Simulation summary

| Compound | Space group | Theory | Remark | B/G ratio | Longitudinal sound velocity vL [km s⁻¹] | Transverse sound velocity [km s⁻¹] | Average speed of sound [km s⁻¹] | Debye temperature [K] | Lower limit of lattice thermal conductivity [W m⁻¹ K⁻¹] | expt. |
|---|---|---|---|---|---|---|---|---|---|---|
| La4Sb2PN2 | C2/m, No. 12 | r2SCAN+rVV10 | metallic, and in good metals electrons carry most of the heat | 1.78 | 3.65 | 2.07 | 2.30 | 222 | 0.46 | - |
| Al3Co4Mn | Pmmm, No. 47 | r²SCAN | metallic, and in good metals electrons carry most of the heat | 1.44 | 7.02 | 4.22 | 4.66 | 615 | 1.7 | - |
| ZrCu2Rb2Te4 | C222, No. 21 | r2SCAN+rVV10 | - | 1.68 | 3.05 | 1.76 | 1.95 | 185 | 0.37 | - |
| In4La3Sr | P4/mmm, No. 123 | r²SCAN | metallic, and in good metals electrons carry most of the heat | 2.06 | 3.46 | 1.88 | 2.09 | 197 | 0.40 | - |
| Ta10Ge6B | P-31m, No. 162 | r²SCAN | metallic, and in good metals electrons carry most of the heat | 1.82 | 5.19 | 2.92 | 3.25 | 386 | 0.98 | - |
| CuFe2Ge2 | Pmma, No. 51 | r²SCAN | metallic, and in good metals electrons carry most of the heat | 1.65 | 5.22 | 3.02 | 3.35 | 419 | 1.1 | Debye temperature = 385 K (orthorhombic Pmma, ceramic, calorimetric, low-temperature specific heat) |
| BiNa3O3 | I-43m, No. 217 | r²SCAN | - | 1.56 | 4.14 | 2.43 | 2.70 | 320 | 0.79 | - |
| InMg3Sr2 | R-3m, No. 166 | r²SCAN | metallic, and in good metals electrons carry most of the heat | 1.46 | 4.20 | 2.51 | 2.78 | 266 | 0.53 | - |
| UIr2Si2 | I4/mmm | r²SCAN | metallic, and in good metals electrons carry most of the heat | 1.56 | 5.04 | 2.96 | 3.28 | 384 | 0.94 | - |
| C15H11NO | P-1 | r2SCAN+rVV10 | - | 2.45 | 3.75 | 1.93 | 2.16 | 308 | 0.97 | - |
| Mg5ZnGa6 | Immm | r²SCAN | metallic, and in good metals electrons carry most of the heat | 2.37 | 4.37 | 2.27 | 2.54 | 289 | 0.72 | - |
| Li2U3O15P2 | I41/amd, No. 141 | r²SCAN | - | 2.97 | 4.51 | 2.17 | 2.44 | 297 | 0.82 | - |
| VO3 | C2/m, No. 12 | r2SCAN+rVV10 | - | 1.89 | 4.68 | 2.60 | 2.90 | 362 | 0.96 | - |
| Y2LaNa3Se6 | C2/m, No. 12 | r2SCAN+rVV10 | - | 1.54 | 4.14 | 2.44 | 2.71 | 272 | 0.57 | - |
| RhPtSr2N2 | Pmmm, No. 47 | r²SCAN | metallic, and in good metals electrons carry most of the heat | 2.14 | 4.85 | 2.60 | 2.90 | 326 | 0.80 | - |
| Fe2La3C6 | P21/m, No. 11 | r²SCAN | metallic, and in good metals electrons carry most of the heat | 2.18 | 4.85 | 2.59 | 2.89 | 349 | 0.92 | - |
| C6H5IN2O2 | P-1, No. 2 | r2SCAN+rVV10 | - | 2.48 | 3.13 | 1.60 | 1.80 | 238 | 0.70 | - |
| Ga12AgLa4 | Im-3m, No. 229 | r²SCAN | metallic, and in good metals electrons carry most of the heat | 1.55 | 4.35 | 2.56 | 2.84 | 306 | 0.69 | - |
| InBiS2 | P21/m, No. 11 | r2SCAN+rVV10 | - | 2.12 | 3.21 | 1.73 | 1.93 | 190 | 0.41 | - |
| IrHo3 | Pnma, No. 62 | r²SCAN | metallic, and in good metals electrons carry most of the heat | 2.89 | 2.99 | 1.46 | 1.64 | 164 | 0.37 | - |
| Zn2InCr3S8 | R-3m | r²SCAN | - | 2.06 | 5.95 | 3.23 | 3.60 | 404 | 0.98 | - |
| Ru2MgBa3O9 | P-3m1, No. 164 | r²SCAN | - | 1.66 | 6.27 | 3.63 | 4.02 | 509 | 1.4 | - |
| Al2Fe2Y2C | C2/m, No. 12 | r²SCAN | metallic, and in good metals electrons carry most of the heat | 1.63 | 5.83 | 3.39 | 3.76 | 432 | 1.0 | - |
| Ba2P6O17 | P21, No. 4 | r²SCAN | - | 1.54 | 4.27 | 2.52 | 2.79 | 343 | 0.88 | - |
| Li3Zn2SbO6 | C2/m | r²SCAN | - | 1.90 | 6.07 | 3.38 | 3.76 | 527 | 1.6 | Debye temperature = 515 K (polycrystal, calorimetric, relaxation calorimetry) |
| ordered ScIn0.75Al0.25 | P4/mmm, No. 123 | r²SCAN | metallic, and in good metals electrons carry most of the heat | 1.67 | 5.01 | 2.89 | 3.21 | 344 | 0.78 | - |
| Cu2La2AsO2S | P4mm, No. 99 | r²SCAN | metallic, and in good metals electrons carry most of the heat | 1.92 | 4.72 | 2.62 | 2.92 | 334 | 0.82 | - |
| Y4CoZn3 | P4/mmm | r²SCAN | metallic, and in good metals electrons carry most of the heat | 1.76 | 4.51 | 2.57 | 2.85 | 304 | 0.69 | - |
| IrNi4Ti | C2/m, No. 12 | r²SCAN | metallic, and in good metals electrons carry most of the heat | 2.51 | 5.66 | 2.89 | 3.24 | 423 | 1.2 | - |
| TaSc2Ca3N6 | C2/m, No. 12 | r²SCAN | metallic, and in good metals electrons carry most of the heat | 1.51 | 7.83 | 4.64 | 5.14 | 657 | 1.8 | - |
| CaAsS3 | P21/c, No. 14 | r²SCAN | - | 2.01 | 4.31 | 2.36 | 2.63 | 273 | 0.61 | - |
| BS2 | P21/c | r2SCAN+rVV10 | - | 1.63 | 3.97 | 2.31 | 2.56 | 279 | 0.64 | - |